Computed values

| Crystal | Symmetry | Case | Functional | Remark | Result | experiment |
|---|---|---|---|---|---|---|
| SrPd6As4(30-31) slab | No. 187 | - | r²SCAN | - | E_surf 0.76 J m⁻² | - |
| Zn3In2O6 | No. 1 | - | HSE | - | calculated smallest direct gap 2.43 eV | Zn3In2O6 (lamellar, wurtzite-type ZnO slabs interspersed with InO3 lamella, R-3m): band gap = 2.6 eV |
| Tb3Ni6Ge2 | Im-3m | - | r²SCAN | 4f moments left out | magnetic moment per atom 0.00 μB/atom | - |
| Ni5ZrO4(BO3)2 | Pnma | (110) surface | r2SCAN+U | - | valence band maximum below the vacuum level 5.48 eV | - |
| LiSi2N3(110) slab | No. 36 | - | r²SCAN | - | valence band maximum below the vacuum level 5.68 eV | - |
| In2Te(10-10) slab | No. 164 | - | r2SCAN+rVV10 | - | E_surf 0.40 J m⁻² | - |
| α-lanthanum sulfide | - | - | HSE06+D3 | - | V/N 23.9 Å3/atom | volume = 25.78 Å³/atom (diffraction) |
| Fe5Al8 | No. 217 | - | r²SCAN | - | magnetic moment per atom 0.00 μB/atom | - |
| MgCd5 | No. 189 | - | r²SCAN | - | calculated density 7.59 g/cc; decomposition energy (negative if stable) 7 meV per atom; E_coh 1.21 eV per atom; electronic density of states at the Fermi level N(E_F) 0.25 per eV per atom | - |
| MnZn2 | I41/amd | - | r²SCAN | - | mean E_vac for a set of vacancies 0.89 eV | - |
| calcite-type InBO3 | R-3c | neutral O vacancy | r²SCAN | - | ΔM_tot per vacancy 0.00 μB | - |
| Hg3SiO2F6(01-12) slab | No. 164 | - | HSE06, as a correction to r2SCAN+rVV10 | about 0.5 eV less on a face of like energy; a learned potential puts a cut that couldn't be used 0.11 J/m² lower | HSE06 ionization potential of the most stable surface 9.61 eV; EA (HSE06) 5.89 eV | - |
| TiSn5O12 | Cmmm | - | r²SCAN | - | shear modulus 101 GPa; Young's modulus of elasticity 262 GPa | - |
| Ca3Al3N5 | P-1 | (10-1) surface | r2SCAN+rVV10 | - | E_surf 1.39 J m⁻² | - |
| AgZnGaSe3(201) slab | No. 20 | - | r2SCAN+rVV10 | - | E_surf 0.53 J m⁻² | - |
| Mg8Be7SnTe16 | No. 82 | - | HSEsol | - | calculated VBM–CBM gap 1.08 eV | - |